First-principles data

- beta-Si3N4, Al replacing Si, substituted fraction x = 1/12: mBJ largest local magnetic moment (spin contribution) 0.349 μ_B
- cubic AlF3, neutral vacant F site, 32 atoms per supercell: DFT (PBEsol) largest local magnetic moment (spin contribution) 0.076 μ_B
- NiPS3 (C2/m): vdW-DF largest local magnetic moment (spin contribution) 1.130 μ_B; vs lab value: ordered moment 1.05 μB (monoclinic layered honeycomb, for Ni, quoted from earlier experiment)
- MnWO4 (No. 13), (001) face, 10.0-Å-thick slab: PW91 largest local magnetic moment (spin contribution) 4.270 μ_B
- Pb4Ti2Sb2O13 (No. 44), neutral vacant Sb site, 42 atoms per supercell: DFT (PBE) largest local magnetic moment (spin contribution) 0.210 μ_B
- Al2GeSiO7 (No. 8), F replacing O (site 5 of 5), 7.14% F-doped: DFT (PBEsol) (remark: doubtful: differences from other cells or methods may come from unequal k-meshes, smearings or other settings) largest local magnetic moment (spin contribution) 0.171 μ_B
- graphite (C) (P63/mmc), neutral C vacancy (site 2 of 2), 48-atom cell: r2SCAN+rVV10 largest local magnetic moment (spin contribution) 0.370 μ_B
- CuC2N2S2 (No. 2): PBE+D3(BJ) (remark: not the ground state) largest local magnetic moment (spin contribution) 0.441 μ_B; vs lab value: ordered moment 0.3 μB (for Cu, at 1.4 K, by neutron diffraction, on a powder)
- CuSO4 (No. 63): DFT (PBEsol) largest local magnetic moment (spin contribution) 0.650 μ_B; vs lab value: CuSO4 (Pnma): ordered moment 0.83 μB (for Cu, 4.2 K)
- MnFeTe2 (P-3m1), (11-20) surface, 8.3 Å film: DFT (PBE) largest local magnetic moment (spin contribution) 3.706 μ_B
- Ge2Si (No. 156), neutral vacant Ge site (site 7 of 8), 48 atoms per supercell: DFT-LDA largest local magnetic moment (spin contribution) 0.000 μ_B
- CrF3 (R-3c): WC largest local magnetic moment (spin contribution) 2.717 μ_B; vs lab value: ordered moment 3 μB (rhombohedral VF3 type, for Cr, neutron diffraction)
- LiMnPO4 (No. 82): DFT (PBEsol) largest local magnetic moment (spin contribution) 3.954 μ_B; vs lab value: LiMnPO4 (olivine, Pnma): ordered moment 4.29 μB (for Mn)
- Ti2Cl3Br3, sheet: RPBE largest local magnetic moment (spin contribution) 0.801 μ_B
- Y3SiF5 (No. 189), neutral vacant Y site, 27 atoms per supercell: DFT (PBEsol) largest local magnetic moment (spin contribution) 0.086 μ_B
- Fe2TeO6 (No. 136): HSE06 hybrid DFT (remark: not the ground state) largest local magnetic moment (spin contribution) 2.602 μ_B; vs lab value: ordered moment 4.19 μB (for Fe, 4.2 K)
- KRb3NiHgO4 (Amm2): PBE+U largest local magnetic moment (spin contribution) 1.544 μ_B
- IrMn (P4/mmm): DFT (PBEsol) (remark: doubtful) largest local magnetic moment (spin contribution) 1.107 μ_B
- W2MoCrN4 (No. 8), C replacing N (next to 3 Cr and 3 W), substituted fraction x = 1/12: HSE06 hybrid DFT largest local magnetic moment (spin contribution) 2.382 μ_B
- Li2CuMoWO8 (No. 1): PBE+U largest local magnetic moment (spin contribution) 0.713 μ_B
- BaSrF4 (No. 166), K replacing Ba, substituted fraction x = 1/4: DFT (PBE) largest local magnetic moment (spin contribution) 0.109 μ_B
- MnZnCl4 (No. 12), atomically thin sheet, 1-layer: vdW-DF largest local magnetic moment (spin contribution) 4.531 μ_B
- VNiSi (No. 216), (110) face, 7.7-Å-thick slab: DFT (PBE) largest local magnetic moment (spin contribution) 0.001 μ_B
- Ni20B6Sn3 (Fm-3m), neutral Ni vacancy (3-fold site), 29-atom cell: r2SCAN meta-GGA largest local magnetic moment (spin contribution) 0.000 μ_B
- NaMnO2 (No. 2): DFT (PBE) largest local magnetic moment (spin contribution) 3.508 μ_B; vs lab value: ordered moment 2.92 μB (for Mn, neutron powder diffraction)
- BP, Ge substituting for B in a sheet, 1 in 16: r2SCAN meta-GGA largest local magnetic moment (spin contribution) 0.071 μ_B
- CoS2 (Pa-3): HSEsol largest local magnetic moment (spin contribution) 1.103 μ_B; vs lab value: ordered moment 0.9 μB (pyrite type, for Co, neutron diffraction and NMR)
- Ge2Sb2Te5 (No. 8), neutral Sb antisite on the Te site (site 2 of 5), 36 atoms per supercell: PBEsol0 largest local magnetic moment (spin contribution) 0.288 μ_B
- α-CoSO4: DFT (PBE) largest local magnetic moment (spin contribution) 2.488 μ_B; vs lab value: ordered moment 3.3 μB (α, for Co, 4.2 K)
- Ca2ZrRuO6 (No. 87): HSE06 hybrid DFT largest local magnetic moment (spin contribution) 1.168 μ_B
- MoNiSi (No. 216), (110) face, 4.0-Å-thick slab: r2SCAN meta-GGA largest local magnetic moment (spin contribution) 0.000 μ_B
- VNbO4 (No. 109), (110) face, 9.4-Å-thick slab: r2SCAN meta-GGA largest local magnetic moment (spin contribution) 1.464 μ_B